Simulation summary

[PBE+D3(BJ)] Hf₂SSe₂Te (space group #156), ordering with P3m1 symmetry, 20% of pairs unlike: volume per atom = 24.5 Å^3/atom
[PBEsol] rock-salt AgF (space group Fm-3m): volume per atom = 14.5 Å^3/atom; vs lab value: volume = 14.89 Å³/atom (diffraction)
[PET-OMat-S (machine-learned potential)] Y₃ScMg₄ (space group #229): volume per atom = 26.4 Å^3/atom
[PBEsol] NaAuH2O2 (space group Pm): volume per atom = 10.8 Å^3/atom